When BaInCrF6 [P3m1, No. 156] is calculated with r2SCAN+rVV10, the maximum site-projected spin moment is 2.536 Bohr magnetons. When full-Heusler Co2FeAl is calculated with HSE06, the electronic density of states near the Fermi level (within about 0.4 eV) is 0.334 states/eV per atom, the spin polarization around the Fermi energy is -23.07 % and the maximum site-projected spin moment is 3.154 Bohr magnetons. Experiment gives CoFe0.5Al0.5 (Pm-3m) an ordered moment of 2.68 μB (film, 10 nm, for Fe, 300 K, XMCD sum rules). We ran PBEsol+DMFT on Mg14MnGa [P-6m2, No. 187] and found that its largest long-lived d-shell local moment in the paramagnetic state is 3.481 Bohr magnetons and its largest instantaneous d-electron local moment is 3.583 Bohr magnetons. We ran HLE17 on K substituting for Ba (8-fold site) in Ba3Sn2O7 [P2/m] (1 in 6) and found that its net magnetic moment of the simulation cell (spin only) is 1 Bohr magnetons and its maximum site-projected spin moment is 0.289 Bohr magnetons. We ran r2SCAN on a two-dimensional crystal of PtSnNb2S8 [Pm, No. 6] (1L) and found that its workfunction is 5.94 eV. When HfTiAsP [P-3m1] is calculated with r2SCAN+rVV10, the electronic density of states near the Fermi level (within about 0.4 eV) is 0.327 states/eV per atom. When Pd12TeSeS2 [Imm2, No. 44] is calculated with SOGGA (remark: doubtful: it includes the strain energy of another functional's geometry), the ΔH_mix relative to Pd6SeS (Amm2) and Pd6TeS (Amm2) is -1.846 meV atom⁻¹. When the (100) surface of AuTlS2 [P4/mbm] (7.4 Å film) is calculated with MACE-MPA-0 (machine-learned potential), the surface energy σ is 0.08 J m-2. We ran PBEsol on Ba2CaB2S6 [C2/m, No. 12] and found that its formation energy is -1.42 eV atom⁻¹. When Sc_Co× in Sc5Co2Ag [Fmmm, No. 69] (32-atom cell, μi = μi(pure element)) is calculated with PBEsol, the defect formation energy is 2.14 eV. We ran rVV10 on a sheet of ZrSn2S2Se4 [Cm] (2 layers) and found that its theoretical Eg (direct) is 0.542 eV. We ran HISS on scheelite-type UGeO4 (remark: doubtful) and found that its theoretical band gap is 0.00 eV.